Within HSE06@PBE, the monoclinic ZrO2(001) surface (5.2 Å film) is found to have a calculated E_gap of 5.9 eV. When bulk ZrO2 (P21/c) is measured, the band gap is 5.5 eV.

Within HSE06@PBE, a neutral selenium-site vacancy (VSe) in a sheet of WSSe (under -1% of biaxial strain in its plane, 36-atom cell) is found to have a calculated widest band gap in the vicinity of the Fermi level of 1.847 eV and a calculated ε(lowest unoccupied) − ε(highest occupied) of 1.847 eV.

Within r²SCAN, KHgAs [P63/mmc] is found to have a cell length a of 4.566 Å and a unit-cell parameter c of 9.948 Å. As measured, it has a = 4.506, c = 9.976 Å (diffraction).

Al3BN4 [P-43m] was studied in revPBE, where its mixing enthalpy with respect to F-43m BN and F-43m AlN equals 218.8 meV/atom.

Within AM05, the ZrS2(001) surface [P21/c] (12.4 Å film) is found to have an electron affinity χ of 4.2 eV.

TiZr2PbBa2O9 [P3m1] was studied in GGA-PBE (remark: doubtful), where its hole effective mass mh* harmonically averaged over directions equals 1.508 m0.

InGa2Al3P6 [Cm] was studied in revPBE (remark: doubtful), where its electron effective mass m* equals 0.35 m0.

Substitutional bismuth (BiSe) in Se [P3121] (1 in 27) was studied in PBE+D3(BJ), where its cell length a equals 4.072 Å, its unit-cell parameter c equals 5.154 Å, its mean dopant–neighbour distance over the 2 closest atoms equals 2.753 Å and its relative change in volume per atom equals 0.639 %.